First-principles data

r2SCAN+rVV10 run on hexagonal Ag2SnTe2 in P63/mmc, No. 194 finished: computed energy band gap = 0.47 eV
r2SCANh run on Cs2PbHgF6 in Fm-3m finished: computed energy band gap = 3.38 eV
hybrid DFT (HSE06) run on monoclinic Sb2SeS2 in Cm, No. 8 finished: computed energy band gap = 1.51 eV [experimental value: Sb2SeS2 (alloy, Pnma): band gap 1.42 eV (film, optical transmission)]
hybrid DFT (HSE06) run on triclinic CsZnBrCl3 in P1, No. 1 finished: computed energy band gap = 3.50 eV
DFT (r2SCAN) run on orthorhombic Sr2IrPtSn2 in Pmc21, No. 26 finished: computed energy band gap = 0.00 eV
r2SCAN+rVV10 run on RbOH·2H2O in P42mc finished: computed energy band gap = 4.63 eV
r2SCAN+U run on orthorhombic MnV2O5 in Cmcm, No. 63 finished: computed energy band gap = 1.05 eV
hybrid DFT (HSE06) run on CsBe2Br2F3 in P-3m1 finished: computed energy band gap = 6.13 eV
DFT (r2SCAN) run on BaNb2O6 in P-3c1, no spin finished: computed energy band gap = 4.24 eV [experimental value: BaNb2O6 (C2221): band gap 3.77 eV (powder, diffuse reflectance)]
r2SCAN+U run on triclinic Be2VF6 in P-1, No. 2 finished: computed energy band gap = 3.72 eV
r2SCAN+rVV10 run on tetragonal BaHgF4 in I4/mcm, No. 140 finished: computed energy band gap = 2.95 eV
an optimally tuned hybrid with spin-orbit coupling run on orthorhombic Rb2PtS2 in Immm, No. 71 finished: computed energy band gap = 3.02 eV
hybrid DFT (HSE06) run on CsYZn3Te5 in R3m finished: computed energy band gap = 1.80 eV
hybrid DFT (HSE06) run on perovskite BiRhO3 finished: computed energy band gap = 1.72 eV [experimental value: band gap 1.3 eV (powder, diffuse reflectance)]
DFT (r2SCAN) run on orthorhombic Li2Cu3Al in Pmmm, No. 47 finished: computed energy band gap = 0.00 eV
r2SCAN+D4 run on tetragonal H2SiO in P-4, No. 81 finished: computed energy band gap = 5.91 eV